Computed values

According to PBE+U, Ba₂SrNi₂O₆ in I4/mmm has a volume of 14.9 Å³/atom. According to GLLB-SC, CdInGaSe₄ in I4̄ (-1.5% biaxial strain parallel to (110)) has a hole mass (harmonic mean over directions) of 0.356 m_e. At the GGA-PBE level, Cd7HgSe8 in P3m1 shows a calculated band gap of 0.17 eV. At the EAM (force field) level, Au in Im-3m shows a volume of 17.0 Å³/atom. When Au (Fm-3m) is measured, the volume is 16.88 Å³/atom (293 K, diffraction). At the HSE level, Ga₂Al₂SnO₈ in C2/m shows a calculated smallest direct gap of 4.877 eV. At the GGA-PBE level, a sheet of HfZrSe₂Te₂ shows a work function of 4.98 eV. According to PET-OMat-S (machine-learned potential), Cd₆SSe₅ in C2/m has an energy of formation of -0.48 eV/atom. According to DFT-LDA, MoP in Fm3̄m (remark: doubtful: it includes the strain energy of another functional's geometry) has an energy of formation of -0.08 eV/atom. According to r²SCAN+rVV10, SnSi₂Ge₃ in Cc (+1.5% biaxial strain parallel to (001)) has a mean electron mass of 0.13 m_e. According to GFN1-xTB (tight binding), rhombohedral MoS₂ (at 0.5 GPa) (remark: doubtful: it relaxed to a cell whose proportions differ from the given one's by over 8%) has a lowest optical phonon at the zone centre (negative if imaginary) of 240.9 cm⁻¹. At the HSE level, ordered WS₀.₅Se₁.₅ in P3̄m1 shows a calculated band gap of 1.09 eV. At the GGA-PBE level, Cu₃VO₄ in I4̄2m (+3% uniaxial strain parallel to [100]) shows a volume of 11.9 Å³/atom.